Simulation summary

K8SnSi3O12 (Pm) / DFT-r2SCAN (remark: doubtful) / electron effective mass m*: 0.52 m_e
Na₂AuSn (F-43m, no. 216), neutral gold-site vacancy (V_Au), simulation box of 32 atoms / DFT-r2SCAN / DOS within ~0.4 eV of E_F: 0.354 states/eV per atom
1T-tantalum disulfide (P-3m1, no. 164), atomically thin sheet, 2 monolayers / optB88-vdW / cleavage energy: 0.5 J/m²
Sn₂GeSiO₈ (Imm2, no. 44), aluminum at the tin position (Al_Sn) (site 1 of 2), on 1 of 8 sublattice sites / vdW-DF-cx (remark: doubtful: it includes the strain energy of another functional's geometry) / substitution energy E_sub: -2.6 eV
AlBP₂ (P-4m2, no. 115) / DFT-PBEsol / density ρ: 2.641 g/cm^3 / average nearest-neighbor distance: 2.110 Å / mean Al–neighbor distance (4 nearest neighbors): 2.311 Å / mean B–neighbor distance (4 nearest neighbors): 2.042 Å
hcp ruthenium (10-10), thickness t = 9.4 Å / DFT-PBEsol / DOS within ~0.2 eV of E_F: 1.379 states/eV per atom
MgZnO2 (Pmc21), Ag substituting for Mg, 1 in 8 / DFT-r2SCAN / substitution energy E_sub: 6.7 eV
C15 HfV₂ (Fd-3m, no. 227), tantalum at the vanadium position (Ta_V), on 1 of 16 sublattice sites / MACE-MPA-0 (machine-learned potential) / substitution energy E_sub: -0.3 eV
Ta₂C (tantalum hemicarbide) (P-31m, no. 162) / DFT-PBE / average volume per atom: 14 Å³/atom; vs expt.: Ta2C (P-3m1): volume = 13.77 Å³/atom (293 K, diffraction)
GeC (germanium carbide) (Cm, no. 8), antimony at the germanium position (Sb_Ge) (site 5 of 5), on 1 of 15 sublattice sites / DFT-HSE06 / calculated maximum bandgap in the neighbourhood of the Fermi energy: 2.682 eV / calculated occupied-unoccupied gap: 0.000 eV
HfTa₂Nb₃N₆ (Pm, no. 6), neutral antisite tantalum on the niobium sublattice (Ta_Nb) (site 2 of 3), simulation box of 24 atoms / DFT-PBEsol / DOS within ~0.4 eV of E_F: 0.271 states/eV per atom
beta-GaSe (P63/mmc), sheet, 2 layers / HSE06@PBE / electron affinity (EA): 3.6 eV; vs expt.: GaSe (phase not stated): electron affinity = 3.35 eV
AgCrS₂ (silver chromium disulfide) (R3m, no. 160), neutral silver-site vacancy (V_Ag), 28-atom cell, μ_i = μ_i(pure element) / DFT-PBEsol / ΔE_f: 0.2 eV
RbAgIn₂Br₈ (P-1, no. 2) / PET-OMat-S+D3(BJ) (machine-learned potential) / average volume per atom: 31 Å³/atom
beta-lead(II) fluoride (111), thickness t = 13.8 Å / DFT (LDA) (remark: doubtful: it includes the strain energy of another functional's geometry) / γ_surf: 0.3 J/m²
SiGe (11-20) (P3m1, no. 156), 4.0 Å slab, dangling bonds saturated with H / r2SCAN+SOC / VBM depth below vacuum: 5.2 eV